VRu2IrO8 (Cmm2) by LDA → formation energy -1.72 eV/atom
Si4C3Ge (P-43m, no. 215) by PBE+D3(BJ) → formation energy 0.18 eV/atom
MoWTaS6 (P3m1, no. 156) by r²SCAN+D3(BJ) → formation energy -1.10 eV/atom
ordered Ba2Hf0.5Zr0.5PbO6 (P4/mmm, no. 123) by SevenNet-0 (machine-learned potential) → formation energy -2.53 eV/atom
In4PAs2Sb (P3m1) by revPBE+D3(BJ) (remark: doubtful: it includes the strain energy of another functional's geometry) → formation energy -0.04 eV/atom
MoSeTe (P-3m1, no. 164) by optB88-vdW (remark: doubtful: it includes the strain energy of another functional's geometry) → formation energy -0.37 eV/atom
ordered Mg0.5Cd0.5GeO2 (P4mm, no. 99) by LDA → formation energy -1.47 eV/atom
Pb3Se2Te (Immm, no. 71) by PBEsol → formation energy -0.47 eV/atom
SnSrNa2S4 (I-42m, no. 121) by r2SCAN → formation energy -1.35 eV/atom
CoRhRuTa (Pmmm, no. 47) by PBE → formation energy -0.32 eV/atom
In6CrSn2O9 (Fm-3m) by PBE+U → formation energy -1.45 eV/atom
WVSe2Te2 (P-6m2) by vdW-DF-C09 → formation energy -0.39 eV/atom
Au4BaSb2 (R-3m, no. 166) by RPBE+D3 (remark: doubtful: it includes the strain energy of another functional's geometry) → formation energy -0.32 eV/atom
NiAs-type nickel(II) telluride (P63/mmc, no. 194) by SevenNet-l3i5 (machine-learned potential) → formation energy -0.21 eV/atom; vs experiment: formation enthalpy -37.6 kJ/mol (NiAs type, 298 K)
Hf2WV2C5 (R-3m, no. 166) by MACE-MPA-0 (machine-learned potential) → formation energy -0.52 eV/atom
Ga2Sb2S3Te3 (Cm) by PBE+D3(BJ) → formation energy -0.31 eV/atom
Sn2AgLi2 (I41/amd, no. 141) by revTPSS (remark: doubtful: it includes the strain energy of another functional's geometry) → formation energy -0.32 eV/atom
Mg2GeO4 (magnesium orthogermanate) (P-3m1, no. 164) by r2SCAN → formation energy -2.50 eV/atom
InGaO3 (Cm, no. 8) by LAK (remark: doubtful: it includes the strain energy of another functional's geometry) → formation energy -2.01 eV/atom
CdCoF4 (Cmmm), spins ferromagnetic by rSCAN (remark: doubtful: it includes the strain energy of another functional's geometry) → formation energy -2.35 eV/atom
ordered Hf0.5Zr0.5 (Cmmm, no. 65) by PET-OMAD-S (machine-learned potential) → formation energy 0.09 eV/atom
Mg2SnSe6O, sheet by PBEsol+D3(BJ) (remark: doubtful: it includes the strain energy of another functional's geometry) → formation energy -0.34 eV/atom
Rb6OBr4 (R-3c) by r2SCAN → formation energy -1.84 eV/atom
tetragonal BaTiO3 (P4mm) by RPBE → formation energy -2.93 eV/atom; vs experiment: formation enthalpy -1660 kJ/mol, or -3.441 eV/atom (298 K, Barin's thermochemical tables)
Cu2SiP2Cl2 (Fmm2, no. 42) by PBE+D3(BJ) → formation energy -0.19 eV/atom
Ta3CrV2C6 (C2/m, no. 12) by PET-OMat-S (machine-learned potential) → formation energy -0.42 eV/atom
Pb3SnSe2Te2 (C2/m, no. 12) by PBEsol → formation energy -0.42 eV/atom
GaLi2 (P-62m, no. 189) by rev-vdW-DF2 → formation energy -0.23 eV/atom; vs experiment: GaLi2 (Cmcm): formation enthalpy -73.8 kJ/mol (by direct reaction calorimetry)
Fe3GaO6 (R3) by PBEsol (remark: doubtful: it includes the strain energy of another functional's geometry) → formation energy -1.40 eV/atom
ordered PbHf0.5Ti0.5O3 (P4/mmm, no. 123) by PBE → formation energy -2.35 eV/atom
Mn3Fe3Ga2C2 (P-4m2) by MACE-MPA-0 (machine-learned potential) → formation energy -0.10 eV/atom
NaCl (sodium chloride) (P63/mmc, no. 194) by LDA → formation energy -1.96 eV/atom; vs experiment: NaCl (phase not stated): formation enthalpy -411.2 kJ/mol (standard enthalpy)